When the (11-20) facet of InAlBi₂ (space group R-3m, no. 166) (d_slab = 4.3 Å) is calculated with GGA-PBE, the mean distance to the nearest neighbour is 2.831 Å, the distance between the film's outermost nuclei is 3.470 Å and the shortest distance between two atoms is 2.827 Å.
When a neutral Ti vacancy in TiPt2Se6 (space group P-3m1) (36-atom cell, from the pure elements) is calculated with MACE-MPA-0 (machine-learned potential) (remark: doubtful: it includes the strain energy of another functional's geometry), the formation energy is 3.98 eV.
We ran HSE06@PBE on a nanosheet of portlandite CaH₂O₂ (4 ML) and found that its ionization energy is 6.20 eV.
We ran LDA on TaMo (space group Cmmm, no. 65) and found that its density of states within about 0.2 eV of the Fermi level is 0.710 states/eV per atom and its mean Fermi velocity is 6.606 10⁵ m/s.
When Ga4AlAs5 (space group R3m) is calculated with LDA, the calculated gap between filled and empty levels is 0.139 eV.
We ran BLYP on SnGeO4 (space group Cmmm) (remark: doubtful: it includes the strain energy of another functional's geometry) and found that its formation energy is -1.27 eV per atom.
When GdB12 (space group Fm-3m) is calculated with GGA-PBEsol, the volume is 8.0 Å³ per atom.
We ran r2SCAN+D4 on a neutral Sb vacancy defect in CdSbS₂Br (space group C2/m, no. 12) (supercell of 30 atoms) (remark: doubtful) and found that its net spin moment of the cell is 0.948 μB.
We ran GGA-PBEsol on a neutral In vacancy in In2GeSiO7 (space group Cm) (33-atom cell, from the pure elements) and found that its formation energy is 9.57 eV.
We ran HSE06@PBE on the (11-20) surface of ZrSiC2 (space group P63mc) (8.4 Å film) and found that its calculated smallest direct gap is 1.083 eV.
We ran GGA-PBE on the (110) facet of Pb₆S₅Se (space group P2/m, no. 10) (d_slab = 3.7 Å) and found that its electron affinity is 3.65 eV.
When TaNbW₂Se₃S₅ (space group Pm, no. 6) is calculated with r2SCAN+rVV10 (remark: doubtful: it includes the strain energy of another functional's geometry), the energy of mixing from TaNbW2Se8 and TaNbW2S8 in the Pmm2 structure is -2.937 meV/atom.
When GeSiO4 (space group P-421m) is calculated with rigid-ion Morse (force field), the volume is 8.9 Å³ per atom.
We ran GGA-PBE on CoAl2 (space group P-3m1) and found that its magnetic moment is 0.46 μB per atom.
When HfSiS (space group P4/nmm, no. 129) is calculated with GGA-PBEsol, the volume is 16.2 Å³ per atom. Measurements on it find a volume of 16.52 Å³/atom (diffraction).
When the (10-10) facet of WN (space group P6₃mc, no. 186) (d_slab = 10.0 Å) is calculated with GGA-PBEsol, the surface energy is 1.38 J/m².
We ran GGA-PBE on the (10-10) facet of hexagonal FeSe (d_slab = 13.3 Å) and found that its calculated band gap is 0.00 eV.
We ran GGA-PBEsol on the (10-10) facet of Zr₂VN₃ (space group P-3m1, no. 164) (d_slab = 10.9 Å) (remark: doubtful) and found that its density of states within about 0.2 eV of the Fermi level is 0.466 states/eV per atom.
We ran LDA on substitutional Sn on the Si site (next to 4 Al, 2 In and 3 Mg) in MgInAl₂Si₂ (space group Pmn2₁, no. 31) (1 of 8 replaced) and found that its substitution energy is 0.18 eV.
We ran GFN1-xTB (tight binding) on neutral H in an interstitial position in NbMo₃S₈ (space group P-6m2, no. 187) (supercell of 36 atoms) (remark: doubtful: it relaxed to a cell whose proportions differ from the given one's by over 8%) and found that its density of states within about 0.4 eV of the Fermi level is 0.386 states/eV per atom.
We ran GGA-PBE on the (100) facet of BiAlO₃ (space group C2/m, no. 12) (d_slab = 11.8 Å) and found that its mean distance to the nearest neighbour is 1.966 Å, its distance between the film's outermost nuclei is 10.04 Å and its shortest distance between two atoms is 1.846 Å.
When a (001) slab of Co (≈9 Å thick, Co → Ru substitution at the outermost Co sites) is calculated with RPBE, the work function is 4.91 eV.
When substitutional Sb on the Ge site in WGeSi (space group I4mm, no. 107) (1 of 9 replaced) is calculated with MACE-MPA-0 (machine-learned potential), the substitution energy is 1.44 eV.
When In₃NPSb (space group P3m1, no. 156) is calculated with GGA-PBEsol, the volume is 24.4 Å³ per atom.